DFT results

α-SnO / PBE+D3(BJ) / volume 17.3 Å³/atom; vs lab value: volume = 18.13 Å³/atom (296 K, diffraction)
HfZr3N4 in Imm2, No. 44 / DFT-PBEsol / volume 11.7 Å³/atom
TiSnSe4O12 in P-1, No. 2 / SevenNet-0 (machine-learned potential) / energy of formation -1.33 eV/atom
VSSe in P3m1, sheet, 2 layers / PBE+D3(BJ) / work function 4.91 eV